First-principles data

Task: estimate the r²SCAN result for a (110) slab of monoclinic Cs10As2S8BrCl3 (#8).
Answer: surface energy 0.18 J/m2

Q: What does r²SCAN give for the (01-11) surface of Mg7CdZn4O12 (P3m1)?
A: The surface energy is 0.91 J/m2.

Q: What does r²SCAN give for monoclinic Zr32GeTe31 (#8)?
A: The magnetic moment is 0.00 μB/atom.

Task: estimate the r²SCAN result for cubic V3TiC4 (#221) (NM calculation).
Answer: volume 9.2 Å³/atom

Q: What does r2SCAN+U give for rhombohedral CoNi8Zn7O16 (#166)?
A: The formation energy is -1.39 eV/atom.

Q: What does r²SCAN give for the (10-10) surface of V4Ga2CN (P-3m1)?
A: The work function is 4.11 eV.

Q: What does r²SCAN give for a (331) slab of double perovskite MoZnBa2O6 (remark: may be polar)?
A: The surface energy is 1.03 J/m2.

Q: What does r²SCAN give for rhombohedral SnTi9Sc8B36 (#166)?
A: The density is 4.29 g/cm³, the energy above competing phases is 48 meV/atom, the cohesive energy is 6.48 eV/atom and the states at Fermi level is 0.25 per eV per atom.

Q: What does a hydrogen-like model (on r2SCAN's band mass) give for Si on Ga's site in Ga8BiAs7 (F-43m) (remark: a hydrogen-like estimate)?
A: The defect's donor level by HSE06, below the conduction-band bottom is 0.00 eV and the defect's deepest level by HSE06, from the nearer band edge is 0.00 eV.

Q: What does r²SCAN give for tetragonal Sn3InSc2 (#141)?
A: The volume is 23.2 Å³/atom.

Q: What does r2SCAN+rVV10 give for elemental gallium-I?
A: The magnetic moment is 0.00 μB/atom.

Q: What does r2SCAN+rVV10 give for hexagonal Al2Pd3Y (#194)?
A: The shear modulus is 59 GPa and the Young's modulus is 154 GPa.

Task: estimate the r2SCAN (on a learned potential's structures, which DFT didn't relax again where its forces were small, with any size correction from that potential's own relaxations) result for π-gadolinium orthoborate (#15).
Answer: migration barrier for O by vacancies along the easiest path 2.03 eV

Task: estimate the HSE result for Cu2CdSnTe2Se2 (C2).
Answer: calculated least direct gap 0.70 eV and calculated band gap with spin-orbit coupling 0.55 eV

Task: estimate the r²SCAN result for a (10-13) slab of B82-AlZr2 (#194).
Answer: work function 3.61 eV

In experiments on InP (F-43m), the formation enthalpy is -70.2 kJ/mol (298 K, tin solution calorimetry).
Task: estimate the HSE06+D3 result for InP (indium(III) phosphide).
Answer: formation energy -0.29 eV/atom

Q: What does r2SCAN+U give for tetragonal TiFeSbO6 (#102)?
A: The density is 5.44 g/cm³ and the energy above competing phases is 6 meV/atom.

In the lab, AuLi2Ge (F-43m) shows a volume of 14.68 Å³/atom (diffraction).
Q: What does r2SCAN+rVV10 give for cubic AuLi2Ge (#216)?
A: The volume is 14.5 Å³/atom.

Task: estimate the r²SCAN result for interstitial S in HfZr5C6 (C2/m) (remark: with one C atom pushed out of its site).
Answer: volume that one added S atom takes up 21.0 Å³

Task: estimate the r2SCAN+rVV10 result for orthorhombic ZrBaTe3 (#62).
Answer: density 6.04 g/cm³, energy above competing phases -1 meV/atom and cohesive energy 4.60 eV/atom

Q: What does r²SCAN give for hexagonal SnPdPrH2 (#194)?
A: The density is 7.86 g/cm³, the energy above competing phases is 20 meV/atom and the states at Fermi level is 0.24 per eV per atom.

Task: estimate the vdW-DF-cx result for a (041) slab of orthorhombic IrSr3 (#63).
Answer: surface energy 0.45 J/m2

Q: What does r2SCAN+rVV10 give for trigonal Bi2Rb3I6Br3 (#164)?
A: The magnetic moment is 0.00 μB/atom.

Task: estimate the r2SCAN+rVV10 result for a neutral O vacancy in AlAsO4 (P3121).
Answer: change of the net moment by a vacancy 0.00 μB

Task: estimate the r2SCAN+rVV10 result for a (10-11) slab of rhombohedral HgK4As2 (#166).
Answer: surface energy 0.26 J/m2

Task: estimate the GGA-PBEsol result for a (001) slab of orthorhombic MoYC2 (#62).
Answer: work function 4.53 eV

Task: estimate the PBEsol against the same mixture relaxed again result for monoclinic Ir2Bi5O12 (#12) (compare: mixture).
Answer: energy in PBEsol above the mixture of its competing phases 26 meV per atom

Q: What does r²SCAN give for orthorhombic Pd3Mg (#44)?
A: The formation energy is -0.42 eV/atom.

Task: estimate the r²SCAN result for a (10-11) slab of rhombohedral SnTa8 (#148) (remark: on the Ta side of (10−11), with the saddle 0.74 eV below the gas).
Answer: barrier to splitting gaseous H2O in r2SCAN 0.00 eV

Q: What does r²SCAN give for tetragonal Ag4Pd36Ta8C (#99) (NM calculation)?
A: The calculated band gap is 0.00 eV.

Task: estimate the r²SCAN result for hexagonal Al2Pd3Zr3 (#193).
Answer: magnetic moment 0.00 μB/atom

Task: estimate the r²SCAN result for a (201) slab of tetragonal IrMoTa2 (#131).
Answer: work function 4.43 eV